Computed values

We ran r²SCAN on Pt4AgTiCu4 (Pmmm) (at 10 GPa) (remark: without LO-TO splitting) and found that its highest zone-center phonon frequency is 286 cm⁻¹.
When rhombohedral GaInO₃ (No. 161) is calculated with PET-MAD-S 1.6 (machine-learned potential), the mean lattice thermal conductivity at 300 K is 11.51 W/(m K), the lattice thermal conductivity across the c axis at 300 K is 11.29 W/(m K), the lattice thermal conductivity along the c axis at 300 K is 11.95 W/(m K) and the mean lattice thermal conductivity at 300 K with a single isotope of each element is 11.55 W/(m K).
When triclinic BiHgKBr₃Cl₃ (No. 1) is calculated with r²SCAN (remark: without LO-TO splitting), the highest zone-center phonon frequency is 239 cm⁻¹.
We ran GGA-PBEsol on tetragonal IrZr₂ (No. 140) (applied [100]–[001] shear of +4.5%) and found that its density of states within about 0.2 eV of the Fermi level is 1.199 states/eV per atom, its energy relative to the unstrained cell is 4.153 meV/atom and its shear stress is 1.505 GPa.
We ran optB88-vdW on orthorhombic Cu₂BaSi (No. 59) and found that its formation energy is -0.27 eV per atom.
When trigonal ordered Cd₀.₂₅Zn₀.₇₅S₀.₅Se₀.₅ (No. 156) is calculated with HSE, the computed band gap is 2.42 eV.
We ran r²SCAN+rVV10 on trigonal TiZrGeS₆ (No. 156) and found that its lattice constant a is 3.504 Å, its lattice constant c is 17.40 Å, its density is 3.626 g/cm³ and its mean distance to the nearest neighbour is 2.470 Å.
When SO2 (P212121) (at 4 GPa) is calculated with r²SCAN+D3(BJ), the volume is 13.9 Å³ per atom. As measured, SO2 (Aea2) at ambient pressure has a volume of 18.45 Å³/atom (143 K, diffraction).
When monoclinic scandium tantalate (ScTaO₄) (No. 15) (under biaxial strain of -3.6% in the (001) plane) is calculated with HSE06+BSE, the binding energy of the lowest direct exciton is 0.480 eV, the energy of the lowest bright exciton is 5.129 eV and the refractive index at 589 nm with excitons is 2.309.
When SrCrF6 (R-3) is calculated with LDA+U, the net magnetic moment is 0.25 μB per atom.
We ran HSE on W3VCN (Imm2) (-1.5% biaxial strain in the (010) plane) and found that its density of states within about 0.2 eV of the Fermi level is 0.256 states/eV per atom, its energy relative to the unstrained cell is 13.82 meV/atom and its mean in-plane stress, positive in tension is -13.17 GPa.
We ran DFT-LDA on Cs2SnZn2Te4 (C2/m) and found that its hole mass (harmonic mean over directions) is 0.699 m_e.
We ran MACE-MPA-0 (machine-learned potential) on BaCa4Te5 (C2/m) and found that its bulk modulus is 34 GPa.
We ran r²SCAN on rocksaline MoMgN₂ and found that its lowest optical phonon at the zone centre (negative if imaginary) is 124.6 cm⁻¹, its mean lattice thermal conductivity at 300 K is 53.29 W/(m K), its lattice thermal conductivity across the c axis at 300 K is 65.12 W/(m K), its lattice thermal conductivity along the c axis at 300 K is 29.64 W/(m K) and its mean lattice thermal conductivity at 300 K with a single isotope of each element is 64.80 W/(m K).
We ran Stillinger-Weber (force field) on Hg3Zn2Te5 (I-4m2) (+1.2% uniaxial strain along [001]) and found that its lowest optical phonon at the zone centre (negative if imaginary) is 30.18 cm⁻¹.
We ran HSE on tetragonal ordered Sc₂Hf₀.₅Ti₀.₅In₃ (No. 139) (remark: doubtful) and found that its volume is 21.7 Å³ per atom.